Computed values

LDA run on ferroelectric orthorhombic hafnium(IV) oxide (100), 10.4 Å film finished: theoretical min. direct gap = 3.990 eV [measured: bulk HfO2 (monoclinic, P21/c): smallest direct gap = 5.61 eV (powder, 300 K, diffuse reflectance)]
GGA-PBE run on KLaTa2O6 [Cmmm], N_O (site 1 of 3), 1 in 18 (remark: doubtful: it includes the strain energy of another functional's geometry) finished: ΔE_sub = 2.06 eV
GGA-PBEsol run on Ni3RuPt2 [C2/m] finished: near-Fermi-level density of states (DOS, window half-width ≈ 0.4 eV) = 1.530 states/eV per atom, spin polarization near EF = -16.79 %, maximum local spin moment = 0.527 Bohr magnetons
HSE06@PBE run on Hg3Zn5S8 [P3m1] finished: theoretical largest spacing between adjacent energy levels near the Fermi level = 1.424 eV, theoretical gap between the highest occupied and lowest unoccupied levels = 1.424 eV